compound & symmetry & system & expt. & functional & remark & result \\
\hline
BaSrRu2O6 & Amm2 & neutral native oxygen interstitial, 30-site supercell & - & r²SCAN & - & DOS near E_F (about ±0.4 eV) 0.525 states/eV per atom \\
Fe2CoAu & Pmmm & (110) facet, 6.5 Å thick film & - & LDA & doubtful: it includes the strain energy of another functional's geometry & γ_surf 2.14 J/m2 \\
GaAl2P3 & I-4m2 & (100) facet, 7.8 Å thick film & - & r2SCAN+D3(BJ) & doubtful: it includes the strain energy of another functional's geometry & γ_surf 1.12 J/m2 \\
trigonal Se & P3221 & iodine substitutional, 1-in-27 replacement & - & PET-OMat-S (machine-learned potential) & doubtful: it includes the strain energy of another functional's geometry & energy of substitution 0.47 eV \\
Li3PS2Se2 & Fmm2 & - & - & PBE & - & hole eff. mass (directional harmonic avg.) 1.199 mₑ; modulus of rigidity (Hill average) 11.77 GPa; aggregate Young's modulus Y (VRH) 31.29 GPa \\
TaSnSe4 & P-3m1 & zirconium dopant on a tantalum site, 1-in-4 replacement & - & rev-vdW-DF2 & - & DOS near E_F (about ±0.4 eV) 0.296 states/eV per atom \\
InGaMgO4 & R3m & lead dopant on an indium site, 1-in-4 replacement & - & PET-OMat-S+D3(BJ) (machine-learned potential) & - & energy of substitution 2.24 eV \\
GeSiC2 & R3m & neutral antisite carbon on the silicon sublattice, 28-atom cell, chemical potentials of the pure elements & - & PBEsol & - & defect formation enthalpy ΔH_f 3.85 eV \\
alpha-quartz GeO2 & - & - & - & rSCAN & doubtful & hole eff. mass (directional harmonic avg.) 4.896 mₑ \\
Sc3In2N5 & C2/m & - & - & HSE06 & - & theoretical band-gap energy 2.56 eV \\
KCrS2 & R-3m & (11-20) surface, 5.4 Å film & - & LDA & doubtful: it includes the strain energy of another functional's geometry & γ_surf 0.77 J/m2 \\
InP & - & - & volume = 25.03 Å³/atom (diffraction) & MACE-MPA-0 (machine-learned potential) & - & volume 26.7 A^3/atom \\